Computed values

With PBE, we obtain for TaPbS2 in P63/mmc (-1.6% biaxial strain in the (0001) plane) a computed E_gap of 0.00 eV. Experimentally, unstrained TaPbS2 (P63/mmc) has a band gap of 0 eV (a metal, no gap).